| Crystal | Space group | System | Theory | Result | measured |
|---|---|---|---|---|---|
| orthorhombic AgAl3 | Pmmm, orthorhombic | - | BEEF-vdW | density of states within about 0.2 eV of the Fermi level 0.328 states/eV per atom | - |
| cubic CdF2 | - | -1.5% uniaxial strain along [111] | rev-vdW-DF2 | volume 13.3 Å³/atom | unstrained CdF2 (Fm-3m): volume 13.03 Å³/atom (diffraction) |